Calculated properties

Compound, Space group, System, experimental value, Theory, Remark, Result
HfMoN2, P-6m2, -, -, DFT (LDA), doubtful: it includes the strain energy of another functional's geometry, heat of formation -1.27 eV per atom
GaPRu2, P21, -1% uniaxial strain parallel to [001], -, DFT (PBEsol), -, first-shell Ru bond distance (max.) 2.511 Å; average transverse strain 0.362 %
η-MgZn2, P63/mmc, -, volume = 16.23 Å³/atom (diffraction), PET-OMAD-S (machine-learned potential), -, atomic volume 15.9 Å^3/atom
PdSeS, Pca21, +1.5% biaxial strain in the (001) plane, -, rVV10, -, atomic volume 21.8 Å^3/atom
Cd8SSeTe6, Pmm2, +1% biaxial strain in the (100) plane, -, Stillinger-Weber (force field), -, ΔE vs. the undeformed cell 1.632 meV/atom; mean in-plane stress (negative in compression) 0.815 GPa
Ba2MnSb4V, I-4m2, +1.5% (001) biaxial strain, -, MACE-MPA-0 (machine-learned potential), not the ground state, atomic volume 31.1 Å^3/atom
AsMoSi, P4/nmm, -, -, DFT (PBE), -, "near-Fermi-level density of states (DOS, window half-width ≈ 0.2 eV) 0.595 states/eV per atom; G_VRH 83.60 GPa; E_VRH 213.7 GPa; C11 235.0 GPa; C12 136.2 GPa; C13 107.9 GPa"
GeSi, Cm, shear strain of +1.5% between the [010] and [001] directions, "Si0.5Ge0.5 (alloy, amorphous): optical gap = 1.43 eV (film, hydrogenated a-Si,Ge:H, about 50 at.% Ge, magnetron sputtered, Tauc plot)", HSE06@PBE, -, calculated electronic band gap 1.01 eV
AgLiP2S6, C2, -, -, PW91, -, calculated min. direct gap 1.535 eV
CHfNNb, P3m1, -, -, DFT (PBEsol), -, calculated electronic band gap 0.00 eV
In4Al3P3As4, R3m, -1% biaxial strain in the (0001) plane, -, DFT (PBE), doubtful: the gap is so narrow that the bands may be inverted, CBM effective mass 0.04 m0
MoNbS4, -, "two-dimensional (2D) nanosheet, uniaxially strained in-plane by +3%, normal to a shortest lattice vector, remaining dimensions unchanged", -, PW91, -, E_vac − E_F 6.12 eV
θ-Al2O3, -, -4.5% (001) biaxial strain, -, DFT (PBEsol), doubtful, harmonic mean of the directional hole effective masses 1.529 m0; mean in-plane stress (negative in compression) -10.76 GPa
ScIn2GaO6, R3, -, -, DFT (PBE), -, atomic volume 12.1 Å^3/atom
As3Ga8P5, Pm, -, -, GFN1-xTB (tight binding), without LO-TO splitting, maximum zone-center phonon frequency (no LO-TO splitting) 326 cm⁻¹
Se4SnZr, -, two-dimensional (2D) nanosheet, -, DFT (PBE), -, E_vac − E_F 5.78 eV
Cu2MgO4, I41/amd, -, -, MACE-MPA-0 (machine-learned potential), -, atomic volume 12.1 Å^3/atom
La3Tl, Pm-3m, +2.4% biaxial strain in the (001) plane, -, DFT (PBEsol), -, "near-Fermi-level density of states (DOS, window half-width ≈ 0.2 eV) 1.317 states/eV per atom; average electron speed at the Fermi level 2.805 10⁵ m/s; ΔE vs. the undeformed cell 5.037 meV/atom; mean in-plane stress (negative in compression) 1.246 GPa"
HfO8TiW2, Cmm2, +1.5% (001) biaxial strain, -, PET-OMAD-S (machine-learned potential), -, ΔE vs. the undeformed cell 5.637 meV/atom; mean in-plane stress (negative in compression) 5.468 GPa
F6NaSb, Fm-3m, +0.8% uniaxial strain parallel to [110], -, DFT (PBEsol), -, ΔE vs. the undeformed cell 0.027 meV/atom; applied uniaxial stress (σ > 0 for tension) 0.103 GPa
As2Sc2Se2Zr, Pmmm, +4.5% (010) biaxial strain, -, DFT (PBEsol), -, unit-cell parameter a 5.576 Å; length of lattice vector b 5.294 Å; lattice constant c 5.607 Å; crystal density 4.906 g/cm3; avg. NN distance r_NN 2.667 Å; shortest bond length from Se to its first coordination sphere 2.647 Å
WMo3Te8, P-6m2, -, -, DFT (LDA), -, atomic volume 24.5 Å^3/atom
BeCd4Te8Zn3, Pm, +2% (100) biaxial strain, -, PBE0@PBE, -, calculated min. direct gap 2.496 eV
baddeleyite-type NOTa, -, "[100] axis strained by +3%, remaining dimensions unchanged", -, DFT (PBE), doubtful, harmonic mean of the directional hole effective masses 1.188 m0
wurtzite SZn, -, wurtzite-type initial configuration, volume = 19.81 Å³/atom (diffraction), MACE-MPA-0 (machine-learned potential), -, atomic volume 20.3 Å^3/atom
ZrPtGe, F-43m, -, -, PET-MAD-S 1.6 (machine-learned potential), -, G_VRH 52.72 GPa; E_VRH 140.8 GPa; C11 193.8 GPa; C12 117.2 GPa; C44 65.28 GPa
PbHgZnTe3, P3m1, -, -, DFT (PBE), -, CBM effective mass 0.18 m0
Cr5Cu4Ge4, I4/m, -, -, DFT (PBE), -, atomic volume 13.8 Å^3/atom
HfS4Zr, C2/m, +1% (100) biaxial strain, -, PBE+D3(BJ), -, harmonic mean of the directional hole effective masses 0.651 m0; ΔE vs. the undeformed cell 2.070 meV/atom; mean in-plane stress (negative in compression) 1.595 GPa
InGaAl3As5, R3m, +0.75% biaxial strain in the (0001) plane, -, DFT (PBE), -, unit-cell parameter a 4.147 Å; lattice constant c 50.30 Å; crystal density 4.256 g/cm3; avg. NN distance r_NN 2.498 Å; shortest bond length from Al to its first coordination sphere 2.482 Å; first-shell Al bond distance (max.) 2.520 Å
CoCu2, I4/mmm, +1% (110) biaxial strain, -, WC, -, "near-Fermi-level density of states (DOS, window half-width ≈ 0.2 eV) 0.803 states/eV per atom; average electron speed at the Fermi level 3.585 10⁵ m/s; electron spin polarization in an energy window around E_F -60.24 %; largest on-site spin moment 1.613 Bohr magnetons"
CMoPbSn, Pmm2, -, -, DFT (PBEsol), -, atomic volume 20.9 Å^3/atom